DFT results

PBE+D3(BJ) gives rhombohedral AuVO2 [R-3m] (+1.5% strain applied along the [0001] axis) a net magnetic moment of 0.25 μB per atom.
GGA-PBE gives Heusler TiCo2Sn [Fm-3m] (at 3 GPa) a volume of 13.9 Å³ per atom. When TiCo2Sn (Fm-3m) at ambient pressure is measured, the volume is 14.02 Å³/atom (diffraction).